PBE predicts that trigonal CuMgSSe (P3m1) has a density of states within about 0.2 eV of the Fermi level of 0.565 states/eV per atom and a mean Fermi velocity of 3.307 10⁵ m/s.
revPBE predicts that TiSi (Cmmm) has a density of states within about 0.2 eV of the Fermi level of 0.596 states/eV per atom and a mean Fermi velocity of 4.160 10⁵ m/s.
PBEsol gives orthorhombic Sc2YLuO6 (Imm2) a lowest optical phonon at the zone centre (negative if imaginary) of -106.3 cm⁻¹, a mean electronic relative permittivity of 4.769 and a long-wavelength refractive index (mean over directions) of 2.184.
MACE-MPA-0 (machine-learned potential) predicts that monoclinic Ga3AlN2Sb2 (Cm) has a volume of 19 Å³/atom.
PBEsol predicts that Cr2SbTe (P-6m2) has a lattice constant a of 3.991 Å, a lattice constant c of 5.774 Å, a density of 7.367 g/cm³ and a mean distance to the nearest neighbour of 2.715 Å.
rev-vdW-DF2 gives trigonal PbTiS2Se2 (P3m1) a density of states within about 0.2 eV of the Fermi level of 0.316 states/eV per atom.
As measured, CdTe (F-43m) has an electronic permittivity of 7.1. As measured, CdTe (phase not stated) has a refractive index of 2.6593 (at 6000 nm, 80 K). PBE+D3 gives wurtzite CdTe (P63mc) (remark: doubtful) a mean electronic relative permittivity of 8.871 and a long-wavelength refractive index (mean over directions) of 2.978.
Experimentally, unstrained Mn2CsP2 (I4/mmm) has a volume of 23.87 Å³/atom (diffraction). MACE-MPA-0 (machine-learned potential) predicts that tetragonal Mn2CsP2 (I4/mmm) (-0.8% biaxial strain in the (001) plane) has a volume of 21 Å³/atom.
revPBE gives trigonal MnCo2Fe3 (P-3m1) (+1.5% biaxial strain in the (0001) plane, other dimensions held) a net moment of 2.2 μB/atom.
Experimentally, PbZr0.5Ti0.5O3 (alloy, P4mm) has a refractive index of 2.54 (film, ellipsometry at 633 nm). Experimentally, PbZr0.5Ti0.5O3 (perovskite, P4mm) has an electronic permittivity of 5.64 (film, spectroscopic ellipsometry). PBE gives Pb2ZrTiO6 (P4mm) a lowest optical phonon at the zone centre (negative if imaginary) of 33.27 cm⁻¹, a mean electronic relative permittivity of 6.240, a long-wavelength refractive index (mean over directions) of 2.498 and a birefringence (extraordinary less ordinary index) of -0.089.
r2SCAN predicts that orthorhombic Ge2CSe6 (C222) has a calculated band gap of 0.0 eV.
PBE+D3(BJ) gives WVS2Se2 (P-6m2) a volume of 18 Å³/atom.
GW (G0W0 from PBE) predicts that ScInAl2N4 (P2/m) has a calculated smallest direct gap of 3.196 eV.
r2SCAN predicts that cubic Fe2La (Fd-3m) (no spin) (remark: doubtful: it includes the strain energy of another functional's geometry) has an energy relative to the ferromagnetic start of 729.7 meV per Fe atom.
GFN1-xTB (tight binding) predicts that trigonal Ga3P2As (P3m1) has an elastic constant C44 of 31.86 GPa, a Poisson's ratio (Hill average) of 0.270, a Vickers hardness (empirical estimate) of 5.338 GPa, a longitudinal speed of sound in a polycrystal of 5.185 km/s, a transverse speed of sound in a polycrystal of 2.911 km/s and an elastic Debye temperature of 339.3 K.
Experimentally, NiBr2 (R-3m) has a volume of 24.21 Å³/atom (diffraction). rev-vdW-DF2 gives rhombohedral NiBr2 (R-3m) a volume of 23 Å³/atom.